Computed values

Crystal  Symmetry  Case  expt.  Theory  Computed widest DOS gap near the Fermi level E_F [eV]  Computed energy separation between the highest filled and lowest empty states [eV]
RbBr2Cl  P-1, no. 2  -  -  HISS  4.115  4.115
rhombohedral LaAlO3  R-3c  -  band gap = 5.6 eV (single crystal, optical measurement)  optB86b-vdW  4.063  4.063
CdHgZn2Te4  Pmm2, no. 25  -  -  HSE06  1.295  1.295
LaScGeO5  C2/c, no. 15  substitutional zirconium impurity at the lanthanum site (ZrLa), 1-in-4 replacement  -  PBEsol  3.653  0.000